First-principles data

* ordered Hf₀.₅Zr₀.₅O₂ in P2₁/c: DFT-PBE calculated minimum vertical band gap 3.731 eV
* PbNbCSn in P3m1: DFT-PBEsol volume 20.9 Å3/atom
* Lu₂GaScS₆ in P6̄m2: DFT (LDA) electron band mass 0.33 m0
* ordered PtGe₀.₁₂₅Si₀.₈₇₅ in Pm, shear strain of +3% between the [100] and [001] directions: MACE-MPA-0 (machine-learned potential) E_strain 4.048 meV/atom, stress in shear 2.797 GPa
* TaVO₅ in Cm: DFT-PBE harmonic mean of the directional hole effective masses 2.224 m0
* TaVMo in P3m1: MACE-MPA-0 (machine-learned potential) lowest zone-centre optic mode frequency (negative when imaginary) 150.8 cm⁻¹
* Li3Mn2NiO6 in C2/m: PBE+U largest local spin magnetic moment μ_spin 3.580 Bohr magnetons
* ZnGa₂Se₄, 2D sheet: DFT-PBE calculated minimum vertical band gap 0.555 eV
* Co3Fe in Pm-3m: SCAN D(E) averaged from about 0.2 eV below to about 0.2 eV above E_F 0.578 states/eV per atom, spin polarisation near the Fermi level -57.14 %, largest local spin magnetic moment μ_spin 2.856 Bohr magnetons
* AgSO₃ in P2₁/m: MACE-MPA-0+D3(BJ) (machine-learned potential) Hill shear modulus 16.57 GPa, VRH Young's modulus 44.60 GPa, ν_VRH 0.346
* SnCd₃Se₂Te₂ in C2/m: DFT-PBEsol volume 25.4 Å3/atom
* HgGaO₂ in Cmmm: WC (remark: doubtful: the gap is so narrow that the bands may be inverted) harmonic mean of the directional hole effective masses 0.498 m0
* NiCuAl₂ in P6̄m2: PET-OMat-S (machine-learned potential) single-crystal elastic constant C44 87.21 GPa, ν_VRH 0.267, longitudinal wave velocity of the polycrystalline aggregate 6.160 km/s, transverse wave speed c_T in a polycrystalline solid 3.474 km/s, Debye temperature from elastic constants 489.2 K
* K₂CoSi₂O₆ in C222₁: PBE+U largest local spin magnetic moment μ_spin 2.700 Bohr magnetons
* In2GaAsSb2 in Imm2, +0.75% uniaxial strain along [010]: DFT-PBE unit-cell edge length a 4.482 angstrom, unit-cell parameter b 13.60 angstrom, lattice parameter c 6.308 angstrom, mass density 5.338 g/cm^3, average distance from each atom to its closest neighbor 2.661 angstrom, shortest Sb–neighbor distance in the first coordination shell 2.694 angstrom
* MoSnS₂Te₂, 2D sheet: DFT-PBEsol average distance from each atom to its closest neighbor 2.533 angstrom, height difference Δz between the highest and lowest atoms 3.462 angstrom, unit-cell edge length a 3.380 angstrom, unit-cell parameter b 6.699 angstrom, mean distance between the tin site and the 3 closest atoms 2.621 angstrom
* ordered Ga₀.₇₅Al₀.₂₅P₀.₂₅As₀.₇₅ in Amm2, +1.6% uniaxial deformation along [010]: DFT (LDA) calculated minimum vertical band gap 0.809 eV
* MgZnO2 in P-4m2, -3% biaxial strain in the (001) plane, other dimensions held: rigid-ion Morse (force field) E_strain 20.30 meV/atom, average in-plane stress (tensile positive) -9.793 GPa
* pyrochlore Lu₂Zr₂O₇: DFT-PBE calculated minimum vertical band gap 2.462 eV
* ZrWMo₄N₆ in P3m1, under 2 GPa pressure: DFT-PBEsol volume 10.1 Å3/atom
* marcasite RuP₂, +3% axial strain along [100] at fixed cross-section: DFT-r2SCAN lowest zone-centre optic mode frequency (negative when imaginary) 185.2 cm⁻¹
* TiSiO₄ in Cmmm: DFT (LDA) (remark: doubtful: it includes the strain energy of another functional's geometry) formation energy per atom -3.22 eV per atom
* C14 TiFe₂, -2.4% (0001) biaxial strain: DFT-r2SCAN (remark: doubtful) D(E) averaged from about 0.4 eV below to about 0.4 eV above E_F 0.780 states/eV per atom, spin polarisation near the Fermi level -8.79 %, largest local spin magnetic moment μ_spin 1.909 Bohr magnetons; vs measured: TiFe2 (P63/mmc): ordered moment = 1.4 μB (for Fe, the largest, on the 6h site, at 4 K)
* HfO2 in Pca21, -2.4% uniaxial strain along [010]: PET-MAD-S 1.6 (machine-learned potential) E_strain 6.874 meV/atom, uniaxial stress (tension positive) -8.024 GPa